First-principles data

compound  symmetry  functional  remark  result  observed
tetragonal Ba2ScHO3  I4mm, no. 107  HSE06  -  calculated least direct gap 5.12 eV  -
rhombohedral Tl3SiTe3  R-3, no. 148  HSE06  -  calculated least direct gap 1.75 eV  -
orthorhombic CsBeAuS2  Cccm, no. 66  HSEsol  -  calculated least direct gap 1.76 eV; density 5.69 g/cm³  -
trigonal BaBe2As2  P-3m1, no. 164  HSE06  -  calculated least direct gap 1.05 eV  -
rhombohedral PrYS3  R32, no. 155  HSE06  4f levels left out  calculated least direct gap 3.45 eV  -
In6CrO12  R-3  r2SCAN  -  calculated least direct gap 1.18 eV  -
tetragonal RbCaSb  P4/nmm, no. 129  HSE06  -  calculated least direct gap 2.30 eV  -
rhombohedral CsRb2YF6  R3, no. 146  HSE06  -  calculated least direct gap 8.47 eV  -
KNaVF6  P4/nmm  HSE06  -  calculated least direct gap 3.37 eV  -
tetragonal TlCl2  I41/a, no. 88  HSE06  -  calculated least direct gap 3.27 eV  -
K2AuAs  Cmcm  HSE06  -  calculated least direct gap 1.56 eV; density 4.80 g/cm³; energy above competing phases -51 meV/atom  -
MgAl2Se4  P-3m1  HSEsol  -  calculated least direct gap 0.43 eV  -
ilmenite NaBiO3  R-3  r2SCANh  -  calculated least direct gap 2.69 eV; calculated band gap with spin-orbit coupling 2.61 eV; density 6.57 g/cm³; energy above competing phases -12 meV/atom  band gap = 2.6 eV, density = 6.5 g/cm³ (given as relative density)
orthorhombic AlOCl (aluminum oxide chloride)  Pmmn, no. 59  r2SCAN  -  calculated least direct gap 6.94 eV  -
orthorhombic Cs2AgAuS2  Pmma, no. 51  HSE06  -  calculated least direct gap 2.82 eV  -
rhombohedral GdOF (gadolinium oxyfluoride)  R-3m, no. 166  PBE  -  calculated least direct gap 3.50 eV  -
monoclinic Sn4Se3S  Pm, no. 6  HSE06+D3  -  calculated least direct gap 1.08 eV; density 6.18 g/cm³; energy above competing phases 4 meV/atom  Sn4Se3S (alloy, Pnma): band gap = 0.99 eV (77 K)
NaMnO2  Pmmn  r2SCAN+U  -  calculated least direct gap 2.10 eV  -
orthorhombic PH2Cl  Pnma, no. 62  r2SCAN+D4  -  calculated least direct gap 3.11 eV  -
ZnSc2S4  Fd-3m  HSE06  -  calculated least direct gap 1.54 eV  optical gap = 2.1 eV (spinel, optical absorption)
cubic NaScIn2F6  Fm-3m, no. 225  HSE06  -  calculated least direct gap 4.26 eV  -
cubic vacancy-ordered double perovskite rubidium hexaiodotellurate  -  HSE06  -  calculated least direct gap 2.09 eV  -
orthorhombic Li2MgCl4  Imma, no. 74  HSE06  -  calculated least direct gap 6.87 eV  -
iridarsenite (iridium diarsenide)  -  HSE06  -  calculated least direct gap 1.58 eV  -
tetragonal Tl4BaSI4  I4/m, no. 87  HSE06  -  calculated least direct gap 2.80 eV  -
Ag2TeSe2S  Cmc21  HSEsol  -  calculated least direct gap 1.87 eV; calculated band gap with spin-orbit coupling 1.80 eV; density 5.83 g/cm³; energy above competing phases 10 meV/atom  -
tetragonal CsKCd2F6  P4/mmm, no. 123  HSE06  -  calculated least direct gap 6.75 eV; density 4.79 g/cm³; energy above competing phases 11 meV/atom  -
tetragonal Sn2GeSi  I-42d, no. 122  HSE06  -  calculated least direct gap 0.59 eV  -
SrI2  P21/c  HSE06  -  calculated least direct gap 4.87 eV  -
trigonal GdVO4 (gadolinium vanadate)  P3121, no. 152  HSE06  -  calculated least direct gap 4.93 eV  -
monoclinic Ba2Ag5BiTe6  C2/m, no. 12  HSE06  -  calculated least direct gap 1.58 eV  -
tetragonal SrSe·2H2O  P4mm, no. 99  r2SCAN+rVV10  -  calculated least direct gap 3.71 eV  -